First-principles data

monoclinic Si$_5$GeN$_8$ [Pm]
functional: PBE0@PBE
calculated widest gap near the Fermi level: 6.177 eV
calculated gap between filled and empty levels: 6.177 eV

orthorhombic ZnHgCdSe$_3$ [Imm2], neutral cadmium vacancy ($\mathrm{V_{Cd}}$), 30-site supercell
functional: GGA-PBEsol
calculated widest gap near the Fermi level: 0.283 eV
calculated gap between filled and empty levels: 0.000 eV

SiC2N4 [Pn-3m]
functional: r2SCAN+D4
calculated widest gap near the Fermi level: 4.752 eV
calculated gap between filled and empty levels: 4.752 eV

monoclinic Zn$_2$Hg$_2$STe$_3$ [Pm], neutral tellurium vacancy ($\mathrm{V_{Te}}$) (site 2 of 3), 32-site supercell
functional: GGA-PBEsol
calculated widest gap near the Fermi level: 0.436 eV
calculated gap between filled and empty levels: 0.436 eV

palmierite-type Sr$_3$P$_2$O$_8$
functional: HSE06@PBE
calculated widest gap near the Fermi level: 7.446 eV
calculated gap between filled and empty levels: 7.446 eV

trigonal SnHfSSe$_3$ [P3m1]
functional: PBE+D3(BJ)
calculated widest gap near the Fermi level: 0.230 eV
calculated gap between filled and empty levels: 0.230 eV

gamma-AlH$_3$
functional: HSE06@PBE
calculated widest gap near the Fermi level: 4.227 eV
calculated gap between filled and empty levels: 4.227 eV
experiment: AlH3 (R-3c): optical gap 3.72 eV (powder, UV-vis diffuse reflectance absorption edge)

triclinic ZrHf$_3$O$_8$ [P1]
functional: HSE
calculated widest gap near the Fermi level: 5.725 eV
calculated gap between filled and empty levels: 5.725 eV

layered hexagonal AlN [P63/mmc], Ge substituting for Al, 1 in 16
functional: PBEsol+D3(BJ)
calculated widest gap near the Fermi level: 1.897 eV
calculated gap between filled and empty levels: 0.000 eV
experiment: undoped AlN (P63mc): band gap 6.0 eV (direct)

trigonal Ge$_2$As$_2$Te$_5$ [P$\bar{3}$m1], neutral germanium vacancy ($\mathrm{V_{Ge}}$), 36-site supercell
functional: PBEsol0
calculated widest gap near the Fermi level: 0.722 eV
calculated gap between filled and empty levels: 0.000 eV

trigonal PtS$_2$ [P$\bar{3}$m1], at a (0001) biaxial strain of -0.8%
functional: HSE
calculated widest gap near the Fermi level: 0.752 eV
calculated gap between filled and empty levels: 0.752 eV
experiment: unstrained PtS2 (P-3m1): band gap 0.95 eV (layer-type structure)

orthorhombic NbTaO$_5$ [Pmc2$_1$], neutral interstitial oxygen ($\mathrm{O_{i}}$), 28-site supercell
functional: GGA-PBE
calculated widest gap near the Fermi level: 1.920 eV
calculated gap between filled and empty levels: 1.920 eV

monoclinic CuRb$_3$O$_2$ [P2$_1$/c], neutral oxygen vacancy ($\mathrm{V_{O}}$) (7-fold site), 24-site supercell
functional: HSE
calculated widest gap near the Fermi level: 1.819 eV
calculated gap between filled and empty levels: 1.819 eV

hexagonal MoSSe [P$\bar{6}$m2], at a (0001) biaxial strain of +2%
functional: HSE06@PBE
remark: doubtful: the step to a band edge, which was taken from another method's bands, may not hold here
calculated widest gap near the Fermi level: 0.937 eV
calculated gap between filled and empty levels: 0.937 eV
experiment: MoSSe (P3m1): band gap 1.96 eV (film, 1 layer, 13 K, scanning tunnelling spectroscopy)

2H-WSe2 [P63/mmc], Cl substituting for Se, under +4.5% of biaxial strain in the (0001) plane, 1 in 16
functional: DFT-LDA
calculated widest gap near the Fermi level: 0.394 eV
calculated gap between filled and empty levels: 0.000 eV
experiment: undoped WSe2 (P63/mmc): band gap 1.21 eV (indirect, bulk)

cotunnite SrF$_2$, oxygen dopant on a fluorine site ($\mathrm{O_{F}}$) (3-fold site), 1/16 substitution
functional: PBE0@PBE
remark: doubtful
calculated widest gap near the Fermi level: 4.478 eV